Calculated properties

According to MACE-MPA-0 (machine-learned potential), Ti3VO8 [P-4m2, #115] (+3% strain applied along the [001] axis) has an energy relative to the unstrained cell of 3.006 meV/atom and a uniaxial stress, positive in tension of 2.643 GPa.
At the PET-OMAD-S (machine-learned potential) level, NbO2 [C2/m, #12] shows a volume of 13.3 Å³ per atom. Measurements on NbO2 (I41/a) find a volume of 11.72 Å³/atom (diffraction).
At the Stillinger-Weber (force field) level, Cd2SeTe [P3m1, #156] shows a volume of 30.7 Å³ per atom.
According to MACE-MPA-0 (machine-learned potential), Nb2Pt3Co3 [P-4m2, #115] has a bulk modulus of 257 GPa.
According to MACE-MPA-0 (machine-learned potential), Pd4Au3Ag [C2/m, #12] has a lowest optical phonon at the zone centre (negative if imaginary) of 57.71 cm⁻¹.
At the MACE-MPA-0 (machine-learned potential) level, Ag9In2Ga [P2/m, #10] (remark: doubtful) shows a shear modulus (Hill average) of 17.72 GPa, a Young's modulus (Hill average) of 49.12 GPa, a Poisson's ratio (Hill average) of 0.386, a longitudinal speed of sound in a polycrystal of 3.172 km/s, a transverse speed of sound in a polycrystal of 1.368 km/s and an elastic Debye temperature of 173.8 K.
At the GGA-PBEsol level, a 2D slab of InGaS2 (constrained to the InGaSe2 lattice) shows a lowest optical phonon at the zone centre (negative if imaginary) of 53.44 cm⁻¹.
According to GGA-PBE, AlC2 [P6/mmm] (on the lattice of AlB2) has a calculated band gap of 0.00 eV.